Task: estimate the r²SCAN+U result for Ba2MnO3 in C2/c.
Answer: incompressibility 75 GPa

Task: estimate the r2SCAN meta-GGA result for the (010) surface plane of CuP₁₅ in P2₁/c, #14.
Answer: surface energy per unit area 0.12 J m-2

Q: What does r2SCAN meta-GGA give for BiMg₂ScMo₆O₂₄ in Pc, #7?
A: The net magnetic moment μ is 0.00 μ_B/atom.

Q: What does r²SCAN+rVV10 give for Hf6TaIn3C6Bi2 in P-3m1?
A: The crystallographic density D_x is 11.16 g/cm3, the formation energy ΔE_cp relative to the most competing phases is 42 meV/atom, the energy of cohesion is 6.74 eV per atom and the DOS at E_F is 0.26 per eV per atom.

Q: What does r2SCAN meta-GGA give for W₁₆Mo₁₅Ga in Immm, #71?
A: The crystallographic density D_x is 14.67 g/cm3, the formation energy ΔE_cp relative to the most competing phases is 37 meV/atom, the energy of cohesion is 6.70 eV per atom and the DOS at E_F is 0.38 per eV per atom.

Task: estimate the r2SCAN meta-GGA result for NaCuZnTe2 in P3m1.
Answer: crystallographic density D_x 5.26 g/cm3 and energy of cohesion 2.75 eV per atom

Q: What does OFR2 give for W2Au in Cmme?
A: The crystallographic density D_x is 19.36 g/cm3 and the DOS at E_F is 0.49 per eV per atom.

Task: estimate the r2SCAN meta-GGA result for Mn₆TiO₈ in Fm-3m, #225.
Answer: largest atom-resolved magnetic moment 4.17 μB, μ_0M 0.00 T and energy gain of the FM state over the most stable alternative spin configuration -101 meV per magnetic atom

Q: What does r²SCAN+U+rVV10 give for the (1-10) surface plane of VO[BO₂F(OH)] in P-1, #2 (remark: perhaps lowered by a distortion)?
A: The surface energy per unit area is 0.27 J m-2.

Task: estimate the HSE06 hybrid DFT result for CsCuHfSe3 in P21/m.
Answer: calculated direct gap E_g^dir 1.17 eV and bandgap calculated with spin–orbit coupling (SOC) 1.10 eV
As measured, CsCuHfSe3 (Cmcm) has a band gap of 1.2 eV (powder, diffuse reflectance).

Task: estimate the r²SCAN+rVV10 result for Cs₂Mo₆Se₃S₃ in P-3, #147.
Answer: net magnetic moment μ 0.00 μ_B/atom

Task: estimate the r2SCAN meta-GGA result for Ti₄Hg₂SiC₂ in P6₃/mmc, #194.
Answer: formation energy from the elements -0.68 eV per atom

Q: What does r2SCAN meta-GGA give for Mn₂Co₂GeSi in P1, #1?
A: The volume per atom is 12.4 Å^3/atom.

Q: What does r2SCAN meta-GGA give for Lu₃Bi₁₃O₂₄ in R3, #146?
A: The G is 33 GPa and the E is 82 GPa.

Task: estimate the a learned potential, on slabs that it relaxed and DFT didn't result for Ba₂Y₈Fe₁₃ in P-3m1, #164.
Answer: mean surface energy γ of the equilibrium morphology (slabs relaxed by ML force field, not by DFT) 0.53 J m-2, percentage area of the dominant form in the equilibrium habit, from slabs optimised with a machine-learned interatomic potential and not DFT 71 %, Wulff shape flatness (MLIP-relaxed slabs, no DFT relaxation) 4.58, elongation of the equilibrium crystal shape from slabs relaxed with a machine-learned potential rather than DFT 1 and Wulff particle sphericity Ψ (surface slabs relaxed by a machine-learning force field, not DFT) 0.64

Q: What does r²SCAN+rVV10 give for Ba₃Ag₄ in C2/m, #12?
A: The volume per atom is 32.6 Å^3/atom.